DFT results

Ni5B2 in C2/c by r2SCAN meta-GGA -> magnetic moment 0.0 μ_B/atom
tetragonal Ba₄O₁₀Zr₃ in I4/mmm, #139, (0 0 1)-oriented surface by band alignment in G0W0 (on r2SCAN's bands) -> IP (G0W0, most stable surface) 5.22 eV, electron affinity χ of the lowest-energy surface from G_0W_0 0.00 eV
B in Pnnm by HSE06 hybrid DFT -> volume per atom 7 Å³ per atom [lab value: B (R-3m): volume = 7.32 Å³/atom (diffraction)]
monoclinic BaBiLuO₆Sr in Pc, #7 by r2SCAN+rVV10 -> B0 136 GPa
monoclinic O₄STe in Cc, #9 by r2SCAN+rVV10 -> density ρ 4.29 g/cm3, formation energy with respect to competing phases 84 meV per atom, cohesive energy of the solid 3.91 eV atom⁻¹
cubic C₇Mg₁₆Si in Fm3̄m, #225, start: HSE06, carriers: holes by G0W0 from HSE06 -> minimum directional hole effective mass (G₀W₀) 0.75 mₑ, maximum directional hole effective mass (G₀W₀) 0.75 mₑ, assured G0W0 hole DOS effective mass 1.41 mₑ, G₀W₀ valence-band complexity factor 2.6, assured p-type complexity factor calculated with G0W0 2.6
orthorhombic barium metavanadate (BaV₂O₆) in C222, #21 by r2SCAN+U -> ΔHf -2.7 eV atom⁻¹ [lab value: formation enthalpy = -2280 kJ/mol (298 K, thermochemical tables)]
monoclinic Cs₃GeSe₃ in C2/c, #15 by r2SCAN meta-GGA -> high-frequency dielectric constant ε∞ (r2SCAN) 4.29
GaHf3N2 in P63/mmc, (10-12) surface by r2SCAN+rVV10 -> vacuum work function 3.6 eV
tetragonal Co₅FeGa₂ in I4/mmm, #139 by r2SCAN+rVV10 -> degree of elongation of the equilibrium particle shape 1, flatness of the equilibrium crystal shape 1.01, mean surface energy of the equilibrium morphology 2.33 J/m², formation energy ΔEf for a 5 nm crystallite 0.069 eV atom⁻¹, sphericity of the equilibrium crystal shape 0.94
orthorhombic HfN₃Ta in Pnma, #62 by r2SCAN meta-GGA -> magnetic moment 0.0 μ_B/atom
triclinic CuHo₂O₁₂Si₄ in P1̄, #2 by r2SCAN meta-GGA -> volume per atom 12 Å³ per atom
L12 NdPt₃, (3 1 0)-oriented surface by r2SCAN meta-GGA -> γ_surf 1.4 J/m²
Ba2AgTe4 in P-4m2, (110) surface by r2SCAN meta-GGA -> γ_surf 0.4 J/m²
B2 AlY by r2SCAN meta-GGA -> volume per atom 23 Å³ per atom
C49 hafnium disilicide by DFT (PBEsol) -> ΔHf -0.7 eV atom⁻¹